Simulation summary

PBE+U predicts that EuGaSn (Cmcm) has a unit-cell parameter a of 4.628 angstrom, a b of 7.979 angstrom and a unit-cell edge length c of 18.25 angstrom.
r²SCAN gives CuGaW2O8 (P2) (-3.6% uniaxial strain along [001]) a unit-cell parameter a of 4.667 angstrom, a b of 5.729 angstrom, a unit-cell edge length c of 4.748 angstrom, a crystal density of 8.227 g/cm^3, a mean nearest-neighbor separation of 1.868 angstrom and a smallest first-neighbour distance of copper of 2.038 angstrom.
GGA-PBEsol gives Ir₃PtGeSi₃ (Pm) (+1.6% uniaxial strain along [010]) a unit-cell parameter a of 5.474 angstrom, a b of 3.509 angstrom, a unit-cell edge length c of 6.126 angstrom, a crystal density of 13.11 g/cm^3, a mean nearest-neighbor separation of 2.418 angstrom and a smallest first-neighbour distance of silicon of 2.392 angstrom.
GGA-PBEsol gives calcite-type zinc carbonate (at 5 GPa) a unit-cell parameter a of 4.631 angstrom, a unit-cell edge length c of 14.56 angstrom, a crystal density of 4.620 g/cm^3, a mean nearest-neighbor separation of 1.447 angstrom, a smallest first-neighbour distance of zinc of 2.076 angstrom and a longest center-to-vertex distance in the Zn coordination polyhedron of 2.076 angstrom. Measurements on ZnCO3 (calcite type, R-3c) at ambient pressure find a density of 4.43 g/cm³. Measurements on ZnCO3 (smithsonite, R-3c) at ambient pressure find a = 4.653 Å.
rev-vdW-DF2 gives Pb₂NiN₂ (lead nickel nitride) (I4/mmm) (at 8 GPa) a unit-cell parameter a of 3.631 angstrom, a unit-cell edge length c of 11.67 angstrom, a crystal density of 10.82 g/cm^3, a mean nearest-neighbor separation of 2.029 angstrom, a smallest first-neighbour distance of nickel of 1.784 angstrom and a longest center-to-vertex distance in the Ni coordination polyhedron of 1.784 angstrom.
r2SCAN+D3(BJ) predicts that Bi₃SbTe₆ (Pm) (+2.4% uniaxial strain along [100]) has a unit-cell parameter a of 7.747 angstrom, a b of 4.341 angstrom, a unit-cell edge length c of 10.69 angstrom, a crystal density of 7.237 g/cm^3, a mean nearest-neighbor separation of 3.067 angstrom and a smallest first-neighbour distance of antimony of 2.971 angstrom.
GGA-PBE gives Co3NiB2 (Fmm2) a unit-cell parameter a of 4.197 angstrom, a b of 7.059 angstrom, a unit-cell edge length c of 7.026 angstrom, a crystal density of 8.203 g/cm^3, a mean nearest-neighbor separation of 2.120 angstrom and a smallest first-neighbour distance of cobalt of 2.128 angstrom.
PBE+D3(BJ) predicts that Sb₂Se₂Te (R3̄m) (+1% biaxial strain in the (0001) plane) has a unit-cell parameter a of 4.150 angstrom, a unit-cell edge length c of 28.26 angstrom, a crystal density of 6.252 g/cm^3, a mean nearest-neighbor separation of 2.890 angstrom, a smallest first-neighbour distance of selenium of 2.827 angstrom and a longest center-to-vertex distance in the Se coordination polyhedron of 2.827 angstrom. Experiment gives unstrained Sb2Se2Te (hexagonal, R-3m) a = 4.12, c = 29.5 Å (single crystal, approximate, end of single-phase solid solution range).
PBE+D3(BJ) predicts that LiAuI₄ (lithium gold iodide) (P2₁/c) (+0.5% biaxial strain in the (001) plane) has a unit-cell parameter a of 7.092 angstrom, a b of 4.284 angstrom, a unit-cell edge length c of 14.25 angstrom, a crystal density of 6.133 g/cm^3, a mean nearest-neighbor separation of 2.717 angstrom and a smallest first-neighbour distance of gold of 2.666 angstrom. Measurements on LiAuI4 (P21/c) find a = 7.1, b = 4.339 Å (diffraction, on the paper's own axes).
PBE+D3(BJ) gives MoTiS₂Te₂ (P6̄m2) (+0.75% biaxial strain in the (0001) plane) a unit-cell parameter a of 3.427 angstrom, a unit-cell edge length c of 12.36 angstrom, a crystal density of 6.119 g/cm^3, a mean nearest-neighbor separation of 2.584 angstrom, a smallest first-neighbour distance of sulfur of 2.461 angstrom and a longest center-to-vertex distance in the S coordination polyhedron of 2.461 angstrom.
GGA-PBEsol predicts that orthorhombic indium monosulfide (-2.25% biaxial strain in the (001) plane) has a unit-cell parameter a of 4.259 angstrom, a b of 10.46 angstrom, a unit-cell edge length c of 4.006 angstrom, a crystal density of 5.466 g/cm^3, a mean nearest-neighbor separation of 2.489 angstrom and a smallest first-neighbour distance of indium of 2.489 angstrom. Experiment gives InS (Pnnm) a = 4.443, b = 10.642, c = 3.94 Å (diffraction, on the paper's own axes). Experiment gives unstrained InS (Pnnm) a density of 5.18 g/cm³.
GGA-PBEsol predicts that HgZnTe₂ (mercury zinc telluride) (P3m1) has a unit-cell parameter a of 4.436 angstrom, a unit-cell edge length c of 7.326 angstrom, a crystal density of 6.934 g/cm^3 and a mean nearest-neighbor separation of 2.685 angstrom.
PBE+D3(BJ) gives VSSe (P3m1) (-0.8% biaxial strain in the (0001) plane) a unit-cell parameter a of 3.197 angstrom, a unit-cell edge length c of 17.48 angstrom, a crystal density of 5.215 g/cm^3, a mean nearest-neighbor separation of 2.389 angstrom, a smallest first-neighbour distance of sulfur of 2.322 angstrom and a longest center-to-vertex distance in the S coordination polyhedron of 2.346 angstrom.
GGA-PBEsol gives SiO2 (Ima2) (-1% uniaxial strain along [100]) a unit-cell parameter a of 9.764 angstrom, a b of 8.684 angstrom, a unit-cell edge length c of 5.156 angstrom, a crystal density of 1.826 g/cm^3, a mean nearest-neighbor separation of 1.615 angstrom and a smallest first-neighbour distance of oxygen of 1.609 angstrom. Experimentally, unstrained SiO2 (tridymite, orthorhombic) has a density of 2.27 g/cm³.
GGA-PBE predicts that Mg4Cr2Ag3 (C2/m) has a unit-cell parameter a of 9.797 angstrom, a b of 5.589 angstrom, a unit-cell edge length c of 12.95 angstrom and a conventional unit cell angle β of 102.4 °.
GGA-PBEsol predicts that TiCrAlC (titanium chromium aluminum carbide) (P3m1) (-3% uniaxial strain along [0001]) has a unit-cell parameter a of 2.939 angstrom, a unit-cell edge length c of 25.41 angstrom, a crystal density of 4.854 g/cm^3, a mean nearest-neighbor separation of 2.161 angstrom, a smallest first-neighbour distance of titanium of 2.058 angstrom and a longest center-to-vertex distance in the Ti coordination polyhedron of 2.063 angstrom.
GGA-PBE gives the Mn-Fe-Ni compound Mn₇FeNi₈ (Fmmm) (+0.5% uniaxial strain along [100]) a unit-cell parameter a of 5.696 angstrom, a b of 11.37 angstrom, a unit-cell edge length c of 12.20 angstrom, a crystal density of 7.650 g/cm^3, a mean nearest-neighbor separation of 2.510 angstrom and a smallest first-neighbour distance of nickel of 2.500 angstrom.
GGA-PBE gives In₆Se₇ (indium selenide) (P2₁/m) (+2% uniaxial strain along [100]) a unit-cell parameter a of 9.811 angstrom, a b of 4.128 angstrom, a unit-cell edge length c of 17.93 angstrom, a crystal density of 5.787 g/cm^3, a mean nearest-neighbor separation of 2.758 angstrom and a smallest first-neighbour distance of indium of 2.687 angstrom. When In6Se7 (P21/m) is measured, a = 9.433, b = 4.068 Å (300 K, powder X-ray diffraction, on the paper's own axes).
GGA-PBE gives δ′-niobium nitride (P6₃/mmc) a unit-cell parameter a of 2.982 angstrom, a unit-cell edge length c of 5.567 angstrom, a crystal density of 8.285 g/cm^3 and a mean nearest-neighbor separation of 2.214 angstrom. Experimentally, it has a = 2.965, c = 5.535 Å (δ', hexagonal). Experimentally, NbN (B1 (NaCl), Fm-3m) has a density of 8.43 g/cm³.
r²SCAN gives Ta2NbCo9 (P-3m1) a unit-cell parameter a of 5.093 angstrom, a unit-cell edge length c of 6.239 angstrom, a crystal density of 11.67 g/cm^3, a mean nearest-neighbor separation of 2.546 angstrom, a smallest first-neighbour distance of niobium of 2.546 angstrom and a longest center-to-vertex distance in the Nb coordination polyhedron of 2.547 angstrom.
GGA-PBEsol predicts that Ga₂AlP₃ (gallium aluminum phosphide) (Imm2) has a unit-cell parameter a of 3.853 angstrom, a b of 11.56 angstrom, a unit-cell edge length c of 5.447 angstrom, a crystal density of 3.550 g/cm^3 and a mean nearest-neighbor separation of 2.357 angstrom.
PBE+U gives the Eu-Re-Os compound Eu₂Re₃Os (P6₃/mmc) a unit-cell parameter a of 5.426 angstrom and a unit-cell edge length c of 9.050 angstrom.
GGA-PBEsol predicts that SnO₂ (tin dioxide) (P3₂21) has a unit-cell parameter a of 5.227 angstrom, a unit-cell edge length c of 6.257 angstrom, a crystal density of 5.071 g/cm^3, a mean nearest-neighbor separation of 1.957 angstrom and a smallest separation between any tin atom and another atom of 1.957 angstrom. When SnO2 (cassiterite, P42/mnm) is measured, the density is 7 g/cm³ (synthetic).
PBE+D3(BJ) gives Hf₂P₃I₃ (Pm) a unit-cell parameter a of 5.791 angstrom, a b of 3.794 angstrom, a unit-cell edge length c of 9.130 angstrom, a crystal density of 6.927 g/cm^3, a mean nearest-neighbor separation of 2.622 angstrom and a conventional unit cell angle β of 97.04 °.